rhombohedral Na₂MnTa₃O₈ in R3m was studied in PET-OMat-S (machine-learned potential), where its volume equals 13.0 Å³ per atom.
orthorhombic HfScSiGe in Pmn2₁ was studied in SevenNet-l3i5 (machine-learned potential), where its volume equals 18.3 Å³ per atom.
3C-GaP was studied in GGA-PBE, where its volume equals 20.8 Å³ per atom. In the lab, it shows a volume of 20.24 Å³/atom (diffraction).
Within PBE+D3(BJ), trigonal TiSSe in P3m1 is found to have a volume of 19.3 Å³ per atom.
hexagonal LuAuGe in P6₃mc was studied in PET-OMat-S (machine-learned potential), where its volume equals 20.3 Å³ per atom. Experimentally, it has a volume of 19.68 Å³/atom (diffraction).
Th2O2SeS in P4mm was studied in r²SCAN, where its volume equals 18.6 Å³ per atom.
NiAs-type SnCu in P6₃/mmc was studied in PET-OMAD-S (machine-learned potential), where its volume equals 18.2 Å³ per atom. Experiment gives it a volume of 19.33 Å³/atom (diffraction).
orthorhombic Ag₂Cd in Immm was studied in optB88-vdW, where its volume equals 18.8 Å³ per atom.
Within PET-MAD-S 1.6 (machine-learned potential), Ti3MoN2 in Imm2 is found to have a volume of 12.3 Å³ per atom.
In4GaP5 in Imm2 was studied in PET-MAD-S 1.6 (machine-learned potential), where its volume equals 24.5 Å³ per atom.
Within PET-OMAD-S (machine-learned potential), Sc3AlN4 in Pmmm is found to have a volume of 10.5 Å³ per atom.
Within PET-OMat-S (machine-learned potential), orthorhombic TiCrH in Amm2 is found to have a volume of 10.1 Å³ per atom.
Within DFT-LDA, monoclinic RuCoAl₂ in P2₁ is found to have a volume of 12.5 Å³ per atom.
Within Stillinger-Weber (force field), orthorhombic ordered ZnS₀.₈Se₀.₂ in Imm2 is found to have a volume of 20.5 Å³ per atom.
orthorhombic ordered Mg₀.₂Cd₀.₄Zn₀.₄Te in Imm2 was studied in SevenNet-l3i5 (machine-learned potential), where its volume equals 33.2 Å³ per atom.
Within PBE+D3(BJ), trigonal GeSe₂ in P3̄m1 is found to have a volume of 22.2 Å³ per atom.
Within PET-OMat-S (machine-learned potential), hexagonal Pt₂Si is found to have a volume of 14.9 Å³ per atom. In the lab, Pt2Si (I4/mmm) shows a volume of 15.49 Å³/atom (diffraction).
Within SevenNet-l3i5 (machine-learned potential), gamma''-NbNi₃ in I4/mmm is found to have a volume of 12.4 Å³ per atom. Experiment gives NbNi3 (I4/mmm) a volume of 12.14 Å³/atom (diffraction).
Within PET-OMat-S (machine-learned potential), AgAu in P4/mmm is found to have a volume of 17.8 Å³ per atom.
orthorhombic CoNiSi₂ in Pmc2₁ was studied in GGA-PBE, where its volume equals 12.0 Å³ per atom.
Within PBE+D3(BJ), monoclinic V₂TaAsS₆ in Cm is found to have a volume of 18.7 Å³ per atom.
Within PET-MAD-S 1.6 (machine-learned potential), orthorhombic GeSc₂SeTe₃ in Imm2 is found to have a volume of 28.2 Å³ per atom.
Within PET-MAD-S 1.6+D3(BJ) (machine-learned potential), trigonal ordered In₀.₅Ga₀.₅P₀.₅As₀.₅ in P3m1 is found to have a volume of 23.9 Å³ per atom.
Within GGA-PBEsol, monoclinic CoNi₄ in C2/m is found to have a volume of 10.4 Å³ per atom.
hexagonal LaThIr₆B₄ in P6/mmm was studied in PET-MAD-S 1.6 (machine-learned potential), where its volume equals 13.9 Å³ per atom.
Within GGA-PBEsol, orthorhombic Ti₈CN₃ in C222 is found to have a volume of 12.5 Å³ per atom.
hexagonal close-packed Al was studied in EAM (force field), where its volume equals 17.0 Å³ per atom. When Al (Fm-3m) is measured, the volume is 16.60 Å³/atom (diffraction).
zincblende InSb in F4̄3m was studied in DFT-LDA, where its volume equals 33.7 Å³ per atom. In the lab, InSb (F-43m) shows a volume of 33.85 Å³/atom (diffraction).
rhombohedral Ga₂O₃ in R3̄ was studied in r²SCAN+D4, where its volume equals 10.0 Å³ per atom. Measurements on Ga2O3 (C2/m) find a volume of 10.44 Å³/atom (273 K, diffraction).
Within PET-OMAD-S (machine-learned potential), monoclinic Pt₃Pd₂ in C2/m is found to have a volume of 14.8 Å³ per atom.
Within GGA-PBE, CaSnO3 in Pnma is found to have a volume of 12.8 Å³ per atom. Experiment gives it a volume of 12.42 Å³/atom (diffraction).
monoclinic ordered Hf₀.₆₂₅Zr₀.₃₇₅Si in C2 was studied in PET-OMat-S (machine-learned potential), where its volume equals 17.4 Å³ per atom.